First-principles data

[GFN1-xTB (tight binding)] Ga5Al2SbAs6 (space group R3m, No. 160), uniaxially strained by +3% along [11-20]: cell volume per atom = 24 A^3/atom
[HSE06] W2TaVC4 (tungsten tantalum vanadium carbide) (space group R-3m, No. 166): calculated band gap E_g = 0.0 eV
[r2SCAN-L] L12 NbRh3: mean density of states in a window of roughly ±0.2 eV centred on E_F = 0.594 states/eV per atom, average v_F = 5.032 10⁵ m/s
[HSE06] Li3TbBi2 (space group P-3m1): net spin moment = 1.0 Bohr magnetons per atom
[SevenNet-0+D3(BJ) (machine-learned potential)] LiAl2NbO6 (lithium aluminum niobium oxide) (space group R3, No. 146): cell volume per atom = 10 A^3/atom
[r2SCAN] Nb6CN2 (space group P312): ΔE_f = -0.9 eV atom⁻¹
[AM05] Y2PdCdAl4 (space group Amm2) (remark: doubtful: it includes the strain energy of another functional's geometry): ΔE_f = -0.5 eV atom⁻¹
[PBEsol] ordered Sc0.5In0.5N (space group P-3m1, No. 164): hole eff. mass (directional harmonic avg.) = 0.405 m_0, Hill-averaged shear modulus G_H = 124.1 GPa, isotropic Young's modulus in the Voigt–Reuss–Hill (VRH) scheme = 307.5 GPa, elastic stiffness constant C11 = 381.0 GPa, elastic stiffness constant C12 = 110.8 GPa
[r2SCAN] NaKTe (sodium potassium telluride) (space group F-43m, No. 216): cell volume per atom = 39 A^3/atom; vs experimental value: NaKTe (Pnma): volume 33.78 Å³/atom (diffraction)
[MACE-MPA-0 (machine-learned potential)] ScGaAl intermetallic (space group P4/nmm, No. 129): elastic stiffness constant C44 = 37.22 GPa, VRH Poisson's ratio = 0.256, v_L (polycrystal) = 5.642 km s⁻¹, isotropic aggregate V_S = 3.231 km s⁻¹, Debye temperature (elastic) = 406.9 K
[MACE-MPA-0 (machine-learned potential)] Li3PTeSe3 (space group Cm, No. 8): ΔE_f = -0.7 eV atom⁻¹
[HSE06] Co3NiRu4 intermetallic (space group Im-3m, No. 229), in the Co3NiMn4 lattice (remark: doubtful): lowest zone-center optical phonon frequency (negative if imaginary) = 70.61 cm⁻¹